Calculated properties

## MnGeN2 in Pna2_1
HSE06 results
computed band gap: 2.8 eV
experiment: band gap 2.5 eV (powder, diffuse reflectance)

## RbBe2(BO3)F2 in R32
G0W0 from r2SCAN, before the exciton results
computed band gap by G0W0, before the exciton: 9.89 eV

## AgScIr2O6 in C2/m
r2SCAN results
magnetic moment: 0.0 μB per atom

## ThTi6N2 in P-42_1m
r2SCAN results
formation energy: -1.0 eV per atom

## SiAs2Se5 in P2_1/c
r2SCAN results
density: 4.15 g/cm³
energy above competing phases: 8 meV/atom
cohesive energy: 3.16 eV/atom

## MnGaBO5 in P2_1/c
r2SCAN+U results
largest atomic moment: 2.54 μB
magnetisation: 0.00 T
lead of parallel spins over the best other order: -6.8 meV per magnetic atom

## Sc2GaVN2 in P63/mmc, double counting: fixed, bands: r2scan, kelvin: 600
r2SCAN+DMFT at 600 K with a fixed double counting results
magnetic ions' share of the states at the poorer edge of the gap by DMFT, taken as 0 if there is no gap or a wide band sets it: 0.00 %

## La2HfO4 in Pbam
r2SCAN+rVV10 results
computed band gap: 0.0 eV

## Pt2BeSi in Pmn2_1
r2SCAN results
volume: 14 Å³ per atom

## Sc4Mg3Ag3 in P4mm
r2SCAN results
density: 4.57 g/cm³
energy above competing phases: 12 meV/atom
states at Fermi level: 0.66 per eV per atom

## Mg5CrAs4 in P-3m1
r2SCAN+rVV10 results
volume: 21 Å³ per atom

## MnFe2IrB2 in I4_1md, (112) slab
r2SCAN results
surface energy: 2.2 J/m²

## ZrSi2S6 in C2/c
r2SCAN+rVV10 results
formation energy: -1.0 eV per atom

## Cu2MnHfS4 in Cc
r2SCAN+rVV10 results
largest atomic moment: 4.20 μB
magnetisation: 0.00 T
lead of parallel spins over the best other order: -25 meV per magnetic atom

## C5N4 in R3c
r2SCAN+rVV10 results
magnetic moment: 0.0 μB per atom

## κ-Fe3AlC in Pm-3m
PBEsol results
remark: the magnetic order is undecided
magnetic moment: 0.3 μB per atom

## Mg5Au4Al11 in C2/m
r2SCAN results
density: 5.54 g/cm³
cohesive energy: 3.39 eV/atom
states at Fermi level: 0.21 per eV per atom

## Ca2MgZnAs2Cl2 in P3m1
r2SCAN results
magnetic moment: 0.0 μB per atom

## PO2F in P2_1
the RPA on formation and cohesion (on r2SCAN's orbitals) results
formation energy by the RPA: -2.25 eV per atom
cohesive energy by the RPA: 4.50 eV per atom

## Mg4GeSiO8 in F-43m
r2SCAN results
bulk modulus: 183 GPa

## Cu3ZnO4 in C222
r2SCAN results
largest atomic moment: 0.61 μB
magnetisation: 0.00 T
lead of parallel spins over the best other order: -36.4 meV per magnetic atom

## Sr2Pb in Pnma
r2SCAN results
volume: 39 Å³ per atom
experiment: volume 38.47 Å³/atom (diffraction)

## Cs2SrSnI6 in Pmn2_1
r2SCAN results
computed least direct gap: 3.02 eV

## B6As in Cmcm
HSE06 results
computed least direct gap: 3.76 eV
experiment: B6As (R-3m): smallest direct gap 3.46 eV (film, room-temperature spectroscopic ellipsometry)